Simulation summary

Crystal, Space group, System, Theory, Remark, Result, experimental value
Ba3Y4O9, "R3, No. 146", -, HSE, -, volume 16.9 Å³/atom, -
Sr4Cu3Si, "P-6m2, No. 187", -, "r2SCAN, for the best-conducting or the mean polarisation", above a zero of ε1 at 4.56 eV that is too damped to count, lowest plasmon energy (best-conducting or mean polarization) 6.33 eV, -
crednerite CuMnO2, -, -, HSE, -, "ω_max(Γ) in HSE06 without LO-TO splitting 711 cm⁻¹; maximum IR mode intensity calculated with HSE06 1202 km/mol per formula unit; ΣI_IR/V (all modes, HSE06) 47.26 km/mol per Å³; fraction of the total IR intensity in the strongest line (HSE06) 55 %; position of the strongest IR peak (HSE06) 513 cm⁻¹", "highest zone-centre phonon = 688.7 cm⁻¹ (powder, Raman scattering)"
Ba3Ga3Si, "Imm2, No. 44", -, r²SCAN, -, "degree of current spin polarization (negative when minority-spin dominated) 24 %; smallest unscreened plasma frequency for any polarisation direction 0.67 eV; intraband plasma frequency maximised over crystal directions 2.05 eV; ρλ product 58.4 10⁻¹⁶ Ω m²; resistivity × electron MFP, best axis 34.6 10⁻¹⁶ Ω m²; resistivity–mean free path product along the least favorable axis 253.7 10⁻¹⁶ Ω m²", -
LaV3O9, "P21/m, No. 11", -, HSE, -, net spin moment 0.00 μB per atom, -
ZnIn2S4(11-20) surface, "R3m, No. 160", -, r2SCAN+rVV10, -, ionization potential (IP) 5.37 eV, -
ThTc2Si2, "I4/mmm, No. 139", -, r²SCAN, -, bulk modulus B0 158 GPa, -
TiSi2O6, "P42/mnm, No. 136", -, r²SCAN, -, calculated band-gap energy 2.02 eV, -
Ga2Ti2O7, C2/m, -, HSE, -, ω_max(Γ) in HSE06 without LO-TO splitting 946 cm⁻¹, -
ScIr2Si2, "I4/mmm, No. 139", -, r²SCAN, -, formation energy from the elements -1.06 eV atom⁻¹, -
Dy(CN2)F, "Cmcm, No. 63", -, r2SCAN+rVV10, 4f moments left out, net spin moment 0.00 μB per atom, -
Mn3Al5, "I4/mmm, No. 139", "double counting: fixed, kelvin: 600, wavelength: 300", r2SCAN+DMFT at 600 K with a fixed double counting, -, PM-phase bandgap Eg in the DMFT calculation of optical spectra 0.0 eV, -
CrB-type VB, Cmcm, -, r²SCAN, -, "degree of current spin polarization (negative when minority-spin dominated) 0.00 %; smallest unscreened plasma frequency for any polarisation direction 3.51 eV; intraband plasma frequency maximised over crystal directions 4.44 eV; ρλ product 13.5 10⁻¹⁶ Ω m²; resistivity × electron MFP, best axis 11.9 10⁻¹⁶ Ω m²; resistivity–mean free path product along the least favorable axis 17.9 10⁻¹⁶ Ω m²", -
Cu2Mg(PO4)2, "P1, No. 1", -, r2SCAN+U, -, volume 10.9 Å³/atom, -
Li2MgSi, "P-43m, No. 215", -, "r2SCAN, at 300 K with vibrations", -, equilibrium volume at 300 K (r2SCAN + phonons) 16.46 Å³/atom, -
Ta2V3Si, "P63/mmc, No. 194", -, linear response in r2SCAN, -, λep (r2SCAN) 0.81, -
Zn2SiO5, Imm2, (110) surface, r²SCAN, -, surface energy σ 1.06 J/m², -
Li3ZnAl2(001) surface, "P21/m, No. 11", -, r²SCAN, -, E_vac − EF 3.95 eV, -
melilite-type Ba2CoSi2O7, -, -, r2SCAN+U, -, mass density 4.53 g/cm³; decomposition energy (negative if stable) -18 meV/atom, -
Ba3Ge2N2, "P21/m, No. 11", -, "r2SCAN, for the best-conducting or the mean polarisation", above a zero of ε1 at 1.07 eV that is too damped to count, lowest plasmon energy (best-conducting or mean polarization) 10.51 eV, -
CuAlTeSe, "Cc, No. 9", -, "AMSET without the carriers' screening of phonons (r2SCAN's bands fitted to HSE06's, with spin-orbit coupling)", -, "μh (AMSET, 600 K) 36 cm²/(V s); (S²σ)_max for hole doping (AMSET, T = 600 K) 15.6 μW/(cm K²); Seebeck coefficient calculated with AMSET at 600 K and a hole concentration of 10¹⁹ cm⁻³ 378 μV/K; dimensionless figure of merit at 600 K, optimized over hole concentration, for an assumed phonon thermal conductivity 0.55; μh (AMSET, 600 K, second-best axis) 31 cm²/(V s); hole POP scattering rate at 600 K (undoped crystal) 61.9 per ps", -
Ba3W2O9, "R-3c, No. 167", -, HSE, -, "calculated smallest direct band-gap energy Eg,dir 5.18 eV; calculated E_gap with SO coupling 5.09 eV; mass density 7.31 g/cm³; decomposition energy (negative if stable) 11 meV/atom", -
CuAl2-type Cr2B(112) surface, -, spin-unpolarized, r²SCAN, -, E_vac − EF 4.03 eV, Cr2B (Fddd): work function = 2.46 eV (extrapolated to 0 K from linear high-temperature dependence)
La4Ga2Sn5, P2/m, -, r2SCAN+rVV10, -, volume 28.3 Å³/atom, -
Nd2MgNiO6, P21/c, -, r2SCAN+U, -, bulk modulus B0 160 GPa, -
Ag2HgSiSe4, I-42m, -, r²SCAN, -, net spin moment 0.00 μB per atom, -
SrErAl3SiO3N4, "P63mc, No. 186", -, "r2SCANh, of the electrons alone, at long wavelengths", -, refractive index anisotropy (Δn) 0.047; index of refraction 1.970, -
LaAgSb2, P4/nmm, (113) surface, r²SCAN, -, surface energy σ 0.80 J/m², -
Gd3WO6(BO3), "P63, No. 173", -, r²SCAN, -, formation energy from the elements -3.27 eV atom⁻¹, -
Sr3Lu4O9, "R3, No. 146", -, Boltzmann equation in r2SCAN, -, "off-diagonal share of the lattice thermal conductivity at 300 K from r2SCAN Boltzmann transport 12.46 %; lattice thermal conductivity anisotropy κ_max/κ_min at 300 K (r2SCAN) 1.21; r2SCAN phonon thermal conductivity κph in the direction of poorest heat conduction at 300 K 3.53 W m⁻¹ K⁻¹; mean phonon Γ/ω (r2SCAN, 300 K) 3.3 %; average lattice thermal conductivity at 300 K from the Boltzmann transport equation with r2SCAN 3.77 W m⁻¹ K⁻¹", -
Ni2V4O9, "Cc, No. 9", -, r2SCAN+U, -, mass density 5.22 g/cm³; decomposition energy (negative if stable) 29 meV/atom, -
LiLa2RuO6, P21/c, (011) surface, r²SCAN, may be polar, surface energy σ 1.12 J/m², -